Calculated properties

Q: What does r2SCAN give for V5Ru2Fe intermetallic [I4/mmm, tetragonal] (uniaxial strain ∥ [001]: -1%)?
A: The cell parameter a is 4.168 Å, the c-axis lattice parameter is 11.71 Å, the calculated density is 8.373 g/cm3, the nearest-neighbor distance averaged over all atoms is 2.525 Å, the minimum distance from V to its nearest neighbors is 2.512 Å and the largest V–ligand distance in the first coordination shell is 3.049 Å.

Q: What does HSE06+D3 give for C2H6N10S2 [P-1, triclinic]?
A: The cell parameter a is 5.441 Å, the unit-cell parameter b is 5.824 Å, the c-axis lattice parameter is 7.137 Å, the calculated density is 1.819 g/cm3, the nearest-neighbor distance averaged over all atoms is 1.249 Å and the minimum distance from C to its nearest neighbors is 1.327 Å.

Q: What does r2SCAN give for CuAg3Zn2Si2S8 [P1] (-1% uniaxial strain along [010])?
A: The cell parameter a is 6.381 Å, the unit-cell parameter b is 6.774 Å, the c-axis lattice parameter is 7.380 Å, the calculated density is 4.324 g/cm3, the nearest-neighbor distance averaged over all atoms is 2.234 Å and the minimum distance from S to its nearest neighbors is 2.109 Å.

Task: estimate the r²SCAN+rVV10 result for PdNb2Te6 (palladium niobium telluride) [C2/m, monoclinic].
Answer: cell parameter a 13.74 Å, unit-cell parameter b 3.575 Å, c-axis lattice parameter 11.26 Å, calculated density 7.149 g/cm3, nearest-neighbor distance averaged over all atoms 2.718 Å and conventional-cell β 117.3 deg

Task: estimate the PBEsol result for CrCs4GeBr12 [R-3m, rhombohedral].
Answer: cell parameter a 7.475 Å, c-axis lattice parameter 36.68 Å, calculated density 4.533 g/cm3, nearest-neighbor distance averaged over all atoms 2.751 Å, minimum distance from Cr to its nearest neighbors 2.454 Å and largest Cr–ligand distance in the first coordination shell 2.454 Å

Q: What does r2SCAN give for In2C3N6 [C2/m, monoclinic]?
A: The cell parameter a is 13.61 Å, the unit-cell parameter b is 3.620 Å, the c-axis lattice parameter is 5.185 Å, the calculated density is 4.547 g/cm3, the nearest-neighbor distance averaged over all atoms is 1.394 Å and the conventional-cell β is 90.23 deg.

Task: estimate the PBEsol result for Ag4TeSe2 [P1] (+2% uniaxial strain along [100]).
Answer: cell parameter a 6.062 Å, unit-cell parameter b 6.547 Å, c-axis lattice parameter 8.753 Å, calculated density 7.646 g/cm3, nearest-neighbor distance averaged over all atoms 2.585 Å and minimum distance from Te to its nearest neighbors 2.676 Å

Q: What does r2SCAN give for ZnCs2Cl3F2 [Amm2, orthorhombic] (uniaxial strain ∥ [010]: -0.5%)?
A: The cell parameter a is 4.303 Å, the unit-cell parameter b is 9.390 Å, the c-axis lattice parameter is 10.76 Å, the calculated density is 3.632 g/cm3, the nearest-neighbor distance averaged over all atoms is 2.396 Å and the minimum distance from Zn to its nearest neighbors is 1.933 Å.

Q: What does r²SCAN+D3(BJ) give for C4H4GaI3N2 [P-1, triclinic] ((010) biaxial strain, ε = -1.2%)?
A: The cell parameter a is 7.105 Å, the unit-cell parameter b is 9.377 Å, the c-axis lattice parameter is 9.333 Å, the calculated density is 3.292 g/cm3, the nearest-neighbor distance averaged over all atoms is 1.495 Å and the minimum distance from C to its nearest neighbors is 1.082 Å.
Experiment gives C4H4GaI3N2 (P-1) a = 7.149, b = 9.399, c = 9.517 Å (single crystal, 123 K, single-crystal X-ray diffraction, on the paper's own axes).

Q: What does PBEsol give for Zn2Ni12CuAg [Cmmm] (-0.75% biaxial strain in the (001) plane)?
A: The cell parameter a is 6.943 Å, the unit-cell parameter b is 10.03 Å, the c-axis lattice parameter is 5.060 Å, the calculated density is 9.488 g/cm3, the nearest-neighbor distance averaged over all atoms is 2.428 Å and the minimum distance from Ni to its nearest neighbors is 2.395 Å.

Task: estimate the rev-vdW-DF2 result for VMo2S4Se2 [P3m1, trigonal].
Answer: cell parameter a 3.207 Å, c-axis lattice parameter 19.25 Å, calculated density 5.125 g/cm3 and nearest-neighbor distance averaged over all atoms 2.434 Å

Q: What does r²SCAN+rVV10 give for WSbBi [I4/mmm, tetragonal] (uniaxial strain ∥ [001]: +0.8%)?
A: The cell parameter a is 3.238 Å, the c-axis lattice parameter is 29.56 Å, the calculated density is 11.03 g/cm3, the nearest-neighbor distance averaged over all atoms is 2.879 Å, the minimum distance from Sb to its nearest neighbors is 2.942 Å and the largest Sb–ligand distance in the first coordination shell is 3.238 Å.

Q: What does HSE06 give for Y3NbO7 (yttrium niobium oxide) [Cmcm, orthorhombic]?
A: The cell parameter a is 10.51 Å, the unit-cell parameter b is 7.299 Å, the c-axis lattice parameter is 7.449 Å, the calculated density is 5.483 g/cm3, the nearest-neighbor distance averaged over all atoms is 2.078 Å and the minimum distance from Nb to its nearest neighbors is 1.945 Å.

Task: estimate the HSE06+D3 result for tetragonal pentaerythritol (C5H12O4) (pressure: 4 GPa).
Answer: cell parameter a 5.881 Å, c-axis lattice parameter 7.808 Å, calculated density 1.675 g/cm3, nearest-neighbor distance averaged over all atoms 1.071 Å, minimum distance from O to its nearest neighbors 0.989 Å and largest O–ligand distance in the first coordination shell 0.989 Å
When C5H12O4 (I-4) at ambient pressure is measured, a = 6.087, c = 8.496 Å (15 K, diffraction).

Q: What does r2SCAN give for Sc4Ir3 intermetallic [R-3m, rhombohedral]?
A: The cell parameter a is 4.518 Å, the c-axis lattice parameter is 22.08 Å, the calculated density is 9.655 g/cm3 and the nearest-neighbor distance averaged over all atoms is 2.747 Å.

Q: What does HSE06 give for BeCdZnSe3 (beryllium cadmium zinc selenide) [Imm2, orthorhombic]?
A: The cell parameter a is 3.950 Å, the unit-cell parameter b is 3.952 Å, the c-axis lattice parameter is 17.44 Å, the calculated density is 5.169 g/cm3, the nearest-neighbor distance averaged over all atoms is 2.402 Å and the minimum distance from Be to its nearest neighbors is 2.294 Å.

Task: estimate the HSE06 result for cubic silver molybdate.
Answer: cell parameter a 9.385 Å, calculated density 6.038 g/cm3 and nearest-neighbor distance averaged over all atoms 1.978 Å
When it is measured, a = 9.28 Å (H1_1 (spinel type), diffraction) and the density is 6.18 g/cm³.

Q: What does r2SCAN give for Ti5In4Ga intermetallic [P4/mmm, tetragonal] (uniaxial strain ∥ [110]: +1.5%)?
A: The cell parameter a is 2.960 Å, the c-axis lattice parameter is 20.96 Å, the calculated density is 6.948 g/cm3, the nearest-neighbor distance averaged over all atoms is 2.899 Å, the minimum distance from Ti to its nearest neighbors is 2.757 Å and the largest Ti–ligand distance in the first coordination shell is 3.052 Å.

Q: What does PBE+U give for Pt3CoO4 (platinum cobalt oxide) [Cc, monoclinic]?
A: The cell parameter a is 8.192 Å, the unit-cell parameter b is 8.182 Å, the c-axis lattice parameter is 5.802 Å and the conventional-cell β is 90.10 deg.

Q: What does r2SCAN give for Sc5Ge3 (scandium germanide) [P63/mcm, hexagonal] (uniaxial strain ∥ [1-100]: +2.4%)?
A: The cell parameter a is 8.069 Å, the c-axis lattice parameter is 5.877 Å, the calculated density is 4.501 g/cm3, the nearest-neighbor distance averaged over all atoms is 2.761 Å, the minimum distance from Ge to its nearest neighbors is 2.722 Å and the largest Ge–ligand distance in the first coordination shell is 3.424 Å.
In experiments on unstrained Sc5Ge3 (hexagonal, P63/mcm), a = 7.94, c = 5.88 Å.

Task: estimate the r²SCAN+rVV10 result for SnGeTe3 [P-31m, trigonal].
Answer: cell parameter a 7.164 Å, c-axis lattice parameter 7.163 Å, calculated density 5.989 g/cm3 and nearest-neighbor distance averaged over all atoms 2.655 Å

Q: What does r2SCAN give for brownmillerite Fe2Sr2O5 [Pbcm, orthorhombic]?
A: The cell parameter a is 5.426 Å, the unit-cell parameter b is 11.17 Å, the c-axis lattice parameter is 16.01 Å, the calculated density is 5.023 g/cm3, the nearest-neighbor distance averaged over all atoms is 2.026 Å and the minimum distance from O to its nearest neighbors is 1.867 Å.
In the lab, Fe2Sr2O5 (Pbcm) shows a = 5.551 Å (single crystal, 295 K, single-crystal synchrotron X-ray diffraction, on the paper's own axes).

Q: What does PBEsol give for Co2NiAg3 intermetallic [P3m1, trigonal] ((0001) biaxial strain, ε = +1%)?
A: The cell parameter a is 2.713 Å, the c-axis lattice parameter is 13.07 Å, the calculated density is 9.971 g/cm3, the nearest-neighbor distance averaged over all atoms is 2.593 Å, the minimum distance from Ni to its nearest neighbors is 2.380 Å and the largest Ni–ligand distance in the first coordination shell is 2.713 Å.

Task: estimate the PBEsol result for CrAu2 intermetallic [Pnma, orthorhombic] (pressure: 12 GPa).
Answer: cell parameter a 4.805 Å, unit-cell parameter b 4.548 Å, c-axis lattice parameter 8.255 Å, calculated density 16.42 g/cm3, nearest-neighbor distance averaged over all atoms 2.713 Å and minimum distance from Au to its nearest neighbors 2.694 Å